Simulation summary

We ran r2SCAN on RhAgS2 [P2_1/m] and found that its computed minimum direct band gap is 1.17 eV. We ran r²SCAN+rVV10 on CdBeSi2As4 [Pc] and found that its mean atomic volume is 21.1 A^3/atom. When HgAu4RbP2 [I4/mmm] is calculated with r2SCAN, the density is 7.53 g/cm³, the atomization energy per atom is 2.79 eV/atom and the electronic density of states at the Fermi level N(E_F) is 0.409 per eV per atom. We ran r2SCAN on Zr2Cd5S4Cl10 [P-3m1] and found that its electron effective mass m* is 0.98 m_e. When EuGe2-type barium disilicide is calculated with PBEsol with the coupling to phonons, the Sommerfeld coefficient is 3.38 mJ/(mol K²). When KNbN2 [I-42d] is calculated with r2SCAN, the electronic dielectric permittivity ε_el (r2SCAN meta-GGA) is 5.87. We ran r2SCAN on IrLaSb2 [P4/nmm] and found that its E_form is -0.83 eV/atom. We ran strained cells' levels (r²SCAN, without spin-orbit coupling) on ZrSeS [P3m1] (temperature: 300, bands: hse06, carriers: electrons, doping: 19) and found that its electron deformation potential is 3.3 eV. We ran r²SCAN with spin-orbit coupling on Ag2HgSiTe4 [P-42m] and found that its E_inv (r2SCAN, negative for inverted bands) is 0.19 eV. We ran r2SCAN on LiOs2Rh2 [R-3m] and found that its E_form is -0.03 eV/atom. We ran PBEsol on Os2WV2Si [P4/mmm] and found that its E_form is -0.32 eV/atom. We ran HSE06 on CeHg3Se2F6 [P-3m1] and found that its computed minimum direct band gap is 3.80 eV. When Mo2ScB4 [Immm] is calculated with r²SCAN with the coupling to phonons, the linear specific heat coefficient at the r2SCAN level is 4.95 mJ/(mol K²). We ran HSE06 on barium yttrium tantalate [Fm-3m] and found that its mean atomic volume is 15.1 A^3/atom. When CsSnP [P63mc] is calculated with rev-vdW-DF2, the mean atomic volume is 33.5 A^3/atom. When CuHo2Sb4 [Pccm] is calculated with r²SCAN+rVV10 (remark: 4f moments left out), the net magnetization is 0.00 μ_B/atom. When WTiC2 [R-3m] is calculated with PBEsol, the Allen–Dynes logarithmic average frequency is 20.8 meV, the London penetration depth λ_L in the clean limit is 47 nm, the superconducting coherence length in the clean limit is 58 nm, the superconducting gap variation over the Fermi surface is 52 % and the product λ⟨ω²⟩ of EPC constant and mean square phonon frequency is 1101 meV². We ran r2SCAN on Sr2Ba3Ge3 [Fmmm] and found that its net magnetization is 0.00 μ_B/atom. We ran r2SCAN on OsMg2H6 [R-3] and found that its differential Raman cross-section per unit volume of the most intense peak between 1800 and 2800 cm⁻¹ is 912.6 10⁻⁹ per cm and steradian. When HgKSb [P6_3/mmc] is calculated with r²SCAN+rVV10, the computed VBM–CBM gap is 0.00 eV. Experimentally, it has a band gap of 0.2 eV (roughly, an indirect gap, at 10 K, by angle-resolved photoemission, on a single crystal). We ran r2SCAN on CuPb4NaTe5 [I-4] and found that its electron effective mass m* is 0.30 m_e. We ran r²SCAN, static, by perturbation theory on PbNaF3 [R3c] and found that its static Kurtz–Perry coefficient d_KP is 1.53 pm/V and its static SHG coefficient d for parallel polarizations in the optimal direction is 2.75 pm/V. When FePTe [P2_1/c] is calculated with HSE06, the computed VBM–CBM gap is 1.74 eV. When BeCu2F6 [Pnma] is calculated with PBEsol, the bulk modulus K is 29 GPa.